Calculated properties

At the HSE06@PBE level, antifluorite K$_{2}$Te (+1.8% shear, axes [001] and [110]) shows a calculated lowest direct bandgap of 2.827 eV.

According to optB88-vdW, ZnGeO$_{2}$ (space group C2/m) (at a pressure of 4.5 GPa) has a calculated lowest direct bandgap of 1.493 eV.

At the HSE06@PBE level, Hf$_{2}$SnGeO$_{8}$ (space group C2/m) shows a calculated lowest direct bandgap of 3.466 eV.

In experiments on unstrained Ga2O3 (α (corundum), R-3c), the smallest direct gap is 5.3 eV. At the HSE06@PBE level, α-Ga$_{2}$O$_{3}$ (space group R-3c) (under biaxial strain of -3% in the (0001) plane) shows a calculated lowest direct bandgap of 4.990 eV.

Experimentally, unstrained HfO2 (monoclinic, P21/c) has a smallest direct gap of 5.61 eV (powder, 300 K, diffuse reflectance). At the DFT (PBE) level, monoclinic HfO2 (space group P21/c) (+1.5% uniaxial strain along [100]) shows a calculated lowest direct bandgap of 3.994 eV.

According to PBE0@PBE, Sn$_{2}$GeSeTe$_{2}$ (space group P3m1) has a calculated lowest direct bandgap of 1.055 eV.

At the DFT (r2SCAN) level, BiMgKH6 (space group #156) shows a calculated lowest direct bandgap of 3.287 eV.

According to TPSS, lithium tantalum vanadium oxide (Li$_{2}$TaVO$_{6}$) (space group R3) (lattice parameters set to Li$_{2}$TaNbO$_{6}$ values) has a calculated lowest direct bandgap of 2.612 eV.

According to DFT (PBE), matlockite-type SrFCl has a calculated lowest direct bandgap of 5.946 eV.

According to DFT (PBE), zirconium rhodium bismuth antimonide (Zr$_{2}$Rh$_{2}$BiSb) (space group R3m) (uniaxial [0001] strain of +1%) has a calculated lowest direct bandgap of 1.411 eV.

In the lab, unstrained LiF (rock-salt, Fm-3m) shows a band gap of 14.0 eV (approximate). According to LDA (VWN), wurtzite LiF (under biaxial strain of +2% in the (0001) plane) has a calculated lowest direct bandgap of 7.293 eV.

Experimentally, ZnSnO3 (R-3) has an optical gap of 3.7 eV (at an unstated temperature, by optical absorption). At the HSE06@PBE level, zinc tin oxide (ZnSnO$_{3}$) (space group Pnma) shows a calculated lowest direct bandgap of 2.648 eV.

At the hybrid DFT (HSE06) level, ScInN2 (space group R-3m) (at 6 GPa) shows a calculated lowest direct bandgap of 4.067 eV.

As measured, unstrained TlCl (Pm-3m) has a smallest direct gap of 3.42 eV. At the DFT (PBEsol) level, thallium chloride (TlCl) (space group Fm-3m) (uniaxial [001] strain of +2.25%) shows a calculated lowest direct bandgap of 2.452 eV.

At the PBE0 level, Mo$_{2}$SeTe$_{3}$ (space group P3m1) shows a calculated lowest direct bandgap of 1.753 eV.

At the HSE06@PBE level, Na$_{4}$ZnPAs (space group R3m) shows a calculated lowest direct bandgap of 1.476 eV.

In the lab, CsI (Pm-3m) shows a band gap of 6.14 eV (at 9 K, by three-photon spectroscopy, on a single crystal). At the DFT (PBE) level, CsCl-type CsI (at a pressure of 3 GPa) shows a calculated lowest direct bandgap of 4.018 eV.

According to hybrid DFT (HSE06), delafossite CuInO$_{2}$ (space group R-3m) (uniaxial [0001] strain of -1%) has a calculated lowest direct bandgap of 2.468 eV.

According to DFT (r2SCAN), SnSi$_{3}$O$_{8}$ (space group Pmm2) (uniaxial [001] strain of +2%) has a calculated lowest direct bandgap of 3.659 eV.

At the HSE06@PBE level, SnGeO$_{4}$ (space group Cmmm) (under biaxial strain of +0.75% in the (001) plane) shows a calculated lowest direct bandgap of 2.674 eV.

As measured, In0.5Ga1.5O3 (alloy, monoclinic beta-Ga2O3 type (dominant), C2/m) has a band gap of 4.55 eV (film). According to HSE06@PBE, indium gallium oxide (InGa$_{3}$O$_{6}$) (space group R3) (uniaxial [0001] strain of -1.5%) has a calculated lowest direct bandgap of 3.966 eV.

When YPtSb (F-43m) is measured, the band gap is 0.16 eV (high-temperature resistivity). According to GW (G0W0@PBE), YPtSb (space group F-43m) has a calculated lowest direct bandgap of 0.452 eV.

According to DFT (PBEsol), HgCdS2 (space group P63mc) (+2.25% shear strain between [0001] and [11-20]) (remark: doubtful: the gap is so narrow that the bands may be crossed or inverted) has a calculated lowest direct bandgap of 0.124 eV.

At the HSE06@PBE level, potassium lanthanum hafnium oxide (KLaHf$_{2}$O$_{6}$) (space group Fm-3m) shows a calculated lowest direct bandgap of 4.878 eV.

According to HSE03, potassium tantalum vanadium oxide (K$_{2}$TaVO$_{6}$) (space group P4/mmm) has a calculated lowest direct bandgap of 1.340 eV.

At the HSE06@PBE level, BaSrF2Cl2 (space group Imma) (+0.5% uniaxial strain along [010]) shows a calculated lowest direct bandgap of 7.091 eV.

Experiment gives unstrained Si3N4 (cubic spinel, Fd-3m) a band gap of 4.8 eV (powder, soft X-ray absorption and emission spectroscopy). According to PBE0@PBE, willemite-II Si$_{3}$N$_{4}$ (under uniaxial strain of +2% in the [001] direction, other dimensions fixed) has a calculated lowest direct bandgap of 6.348 eV.

At the LAK level, Mg$_{2}$Cd$_{2}$ZnHgTe$_{6}$ (space group C2) shows a calculated lowest direct bandgap of 1.494 eV.

At the DFT (PBE) level, In$_{2}$SbCl (space group Pmn2$_{1}$) shows a calculated lowest direct bandgap of 0.550 eV.

According to HSE06@PBE, Cs2Ba2Cl3Br3 (space group P-4m2) has a calculated lowest direct bandgap of 5.219 eV.

According to HSE06@PBE, Mg2TlAlBr8 (space group Cmmm) has a calculated lowest direct bandgap of 2.606 eV.

When unstrained BeO (bromellite, P63mc) is measured, the band gap is 10.2 eV. At the GW (G0W0@PBE) level, wurtzite BeO (space group P63mc) (+1.2% biaxial strain in the (0001) plane) shows a calculated lowest direct bandgap of 9.873 eV.